monoclinic SnSi₅Ge₆ (Cm) | vdW-DF-cx | calculated E_g^dir 0.274 eV
B20 RuSi | HSE06 (remark: doubtful: the step to a band edge, which was taken from another method's bands, may not hold here) | calculated E_g^dir 0.700 eV [experimental value: band gap 0.31 eV (activated resistivity)]
rhombohedral InAl₃O₆ (R3), biaxially strained by +1% in the (0001) plane | HSE06@PBE | calculated E_g^dir 5.375 eV
AuBr (I41/amd), at 4 GPa | HSE06 | calculated E_g^dir 1.537 eV
2H-SnS₂, biaxially strained by -1.6% in the (0001) plane | GW (G₀W₀@LDA) | calculated E_g^dir 2.671 eV [experimental value: unstrained SnS2 (P-3m1): smallest direct gap 2.88 eV (optical measurement)]
hexagonal AgY₃S₃TeSe (P6̄) | PBE | calculated E_g^dir 1.746 eV
alpha-Si₃N₄ (P31c), applied [11̄00]–[0001] shear of +4.5% | HSE06@PBE | calculated E_g^dir 6.040 eV [experimental value: unstrained Si3N4 (P31c): optical gap 5.6 eV (powder, diffuse reflectance edge)]
trigonal Zr₂S₃Se (P3m1) | LDA (VWN) | calculated E_g^dir 0.932 eV